First-principles data

## cubic Ge3As4 [I-43d]
SevenNet-0 (machine-learned potential) results
average volume per atom: 22.9 Å³/atom

## cubic CaRuO3
DFT-PBE results
remark: doubtful
average DOS within approximately ±0.2 eV of the Fermi level: 0.433 states/eV per atom

## monoclinic YLuSi2O7 [C2]
DFT-r2SCAN results
calculated energy band gap: 5.36 eV

## GaTe, two-dimensional crystal
HSE06+D3(BJ) results
calculated smallest valence-to-conduction band gap at the same k-point: 2.387 eV

## rhombohedral AuIn2Sn2Sb [R3m], under biaxial strain of +2.4% in the (0001) plane, other dimensions fixed
rev-vdW-DF2 results
average DOS within approximately ±0.2 eV of the Fermi level: 0.489 states/eV per atom
half-trace of the in-plane stress tensor (compression negative): 1.642 GPa

## orthorhombic TaNbO5 [Immm], pressurized to 1.5 GPa
DFT-PBE results
average volume per atom: 14.0 Å³/atom

## tetragonal KNa2AuO2 [I4mm]
DFT-PBEsol results
elastic stiffness c11: 73.58 GPa
elastic stiffness c12: 16.46 GPa
elastic stiffness c13: 35.26 GPa
elastic stiffness c33: 52.91 GPa
elastic stiffness c44: -0.34 GPa

## fluorite-type CrO2 [Fm-3m]
MACE-MPA-0 (machine-learned potential) results
energy relative to the rutile phase: 279.4 meV/atom

## rhombohedral GeSc2Te4 [R-3m]
r2SCAN+rVV10 results
me*: 1.14 m0

## MgZn3O4 [Pc]
rigid-ion Morse (force field) results
energy relative to the Cc ordering: -0.278 meV/atom

## cubic BaSrZr2O6 [Fm-3m]
MACE-MPA-0 (machine-learned potential) results
bulk modulus B: 153 GPa

## monoclinic Cu3PS2Se2 [C2]
DFT-PBEsol results
remark: without LO-TO splitting
highest optical phonon frequency at Γ: 429 cm-1

## orthorhombic TaCl2I2 [Immm]
PET-OMAD-S+D3(BJ) (machine-learned potential) results
average volume per atom: 27.4 Å³/atom

## alpha-cristobalite SiO2 [P41212]
DFT-PBEsol results
calculated energy band gap: 5.59 eV
experiment: SiO2 (amorphous, fused silica): band gap 8.9 eV

## SnSi7 [P3m1], +3.6% uniaxial strain along [0001]
GFN1-xTB (tight binding) results
average DOS within approximately ±0.2 eV of the Fermi level: 0.187 states/eV per atom
strain energy: 12.78 meV/atom
applied uniaxial stress (σ > 0 for tension): 4.545 GPa

## RuPtNi2Si4 [Pm]
SevenNet-l3i5 (machine-learned potential) results
ΔEf: -0.60 eV atom⁻¹

## AgCu2Ga [P4/mmm]
DFT-r2SCAN results
average volume per atom: 13.7 Å³/atom

## PbSnO3 [Amm2], +2.25% biaxial strain in the (010) plane
GW (G₀W₀@PBE) results
calculated energy band gap: 1.48 eV
experiment: unstrained PbSnO3 (Fd-3m): band gap 2.8 eV (powder, UV-vis diffuse reflectance)

## tetragonal BeZnS2 [I-42d]
SevenNet-0 (machine-learned potential) results
minimum optical phonon frequency ω_min at the Γ point (imaginary modes negative): 104.9 cm-1

## Mn2VP2O9 [I4cm]
PBE+U results
total magnetic moment per atom: 0.00 Bohr magnetons per atom

## příbramite (CuSbSe2)
GLLB-SC results
me*: 0.47 m0

## trigonal Cd3ZnTe4 [P3m1]
PET-OMat-S (machine-learned potential) results
ΔEf: -0.45 eV atom⁻¹

## MnTc2VO8 [Cmcm]
PBE+U results
calculated Eg sampled on the k-grid (possibly larger than the full-zone gap, set to 0 when less than 0.1 eV): 0.00 eV

## SnO, two-dimensional crystal
DFT-r2SCAN results
EA: 2.83 eV